First-principles data

W3VC2N2 (R-3m) / PET-OMat-S (machine-learned potential) / elastic modulus C44 155.0 GPa / Hill-averaged Poisson ratio 0.329 / polycrystalline longitudinal elastic wave velocity vl 5.915 km s⁻¹ / transverse elastic wave velocity in the polycrystal 2.988 km s⁻¹ / elastic Debye temperature θD 461.4 K
MgHg4Se5 (I-4m2) / DFT-PBEsol / elastic modulus C44 21.28 GPa / Hill-averaged Poisson ratio 0.371 / polycrystalline longitudinal elastic wave velocity vl 3.106 km s⁻¹ / transverse elastic wave velocity in the polycrystal 1.405 km s⁻¹ / elastic Debye temperature θD 154.8 K
NaK2I3 (I4/mmm) / PET-MAD-S 1.6 (machine-learned potential) / elastic modulus C44 5.35 GPa / Hill-averaged Poisson ratio 0.254 / polycrystalline longitudinal elastic wave velocity vl 2.724 km s⁻¹ / transverse elastic wave velocity in the polycrystal 1.563 km s⁻¹ / elastic Debye temperature θD 150.4 K
ZnRh2NiC (P4/mmm) / MACE-MPA-0 (machine-learned potential) / elastic modulus C44 57.45 GPa / Hill-averaged Poisson ratio 0.329 / polycrystalline longitudinal elastic wave velocity vl 5.632 km s⁻¹ / transverse elastic wave velocity in the polycrystal 2.842 km s⁻¹ / elastic Debye temperature θD 413.1 K
Ti2MoPd (P4/mmm) / PET-MAD-S 1.6 (machine-learned potential) / elastic modulus C44 53.60 GPa / Hill-averaged Poisson ratio 0.344 / polycrystalline longitudinal elastic wave velocity vl 5.401 km s⁻¹ / transverse elastic wave velocity in the polycrystal 2.631 km s⁻¹ / elastic Debye temperature θD 351.5 K
MgAs2 (I4122) / PET-OMat-S+D3(BJ) (machine-learned potential) / elastic modulus C44 21.04 GPa / Hill-averaged Poisson ratio 0.358
Cd7S5SeTe (R3m) / MACE-MPA-0 (machine-learned potential) / elastic modulus C44 26.32 GPa / Hill-averaged Poisson ratio 0.326 / polycrystalline longitudinal elastic wave velocity vl 3.914 km s⁻¹ / transverse elastic wave velocity in the polycrystal 1.991 km s⁻¹ / elastic Debye temperature θD 235.9 K
SrMgCu2Si2 (P-3m1) / PET-OMAD-S (machine-learned potential) / elastic modulus C44 38.23 GPa / Hill-averaged Poisson ratio 0.224 / polycrystalline longitudinal elastic wave velocity vl 5.375 km s⁻¹ / transverse elastic wave velocity in the polycrystal 3.207 km s⁻¹ / elastic Debye temperature θD 404.3 K
SnSb2S2Te2 (R3m) / rVV10 / elastic modulus C44 23.25 GPa / Hill-averaged Poisson ratio 0.273
TiTaCuC (R3m) / PET-MAD-S 1.6 (machine-learned potential) / elastic modulus C44 44.59 GPa / Hill-averaged Poisson ratio 0.331
InAl2P2As (I-4m2) / MACE-MPA-0 (machine-learned potential) / elastic modulus C44 50.72 GPa / Hill-averaged Poisson ratio 0.306 / estimated Vickers hardness (empirical correlation) 5.445 GPa / polycrystalline longitudinal elastic wave velocity vl 5.973 km s⁻¹ / transverse elastic wave velocity in the polycrystal 3.159 km s⁻¹ / elastic Debye temperature θD 367.5 K
WTiS2Se2 (P-6m2) / GFN1-xTB (tight binding) / elastic modulus C44 5.58 GPa / Hill-averaged Poisson ratio 0.333
Ta3W2Cu (P4/mmm) / SevenNet-l3i5 (machine-learned potential) / elastic modulus C44 69.28 GPa / Hill-averaged Poisson ratio 0.385 / polycrystalline longitudinal elastic wave velocity vl 4.236 km s⁻¹ / transverse elastic wave velocity in the polycrystal 1.829 km s⁻¹ / elastic Debye temperature θD 242.0 K
SrPdSi3 (I4mm) / PET-OMAD-S (machine-learned potential) / elastic modulus C44 55.37 GPa / Hill-averaged Poisson ratio 0.294 / polycrystalline longitudinal elastic wave velocity vl 5.372 km s⁻¹ / transverse elastic wave velocity in the polycrystal 2.901 km s⁻¹ / elastic Debye temperature θD 366.7 K; vs expt.: Debye temperature 359 K (polycrystal, calorimetric, low-temperature heat capacity)
CaTl2SiSe4 (I-42m) / DFT-PBEsol / elastic modulus C44 -3.58 GPa
CsRbK2CdAs2 (R3m) / MACE-MPA-0 (machine-learned potential) / elastic modulus C44 4.41 GPa / Hill-averaged Poisson ratio 0.320 / polycrystalline longitudinal elastic wave velocity vl 2.531 km s⁻¹ / transverse elastic wave velocity in the polycrystal 1.303 km s⁻¹ / elastic Debye temperature θD 123.4 K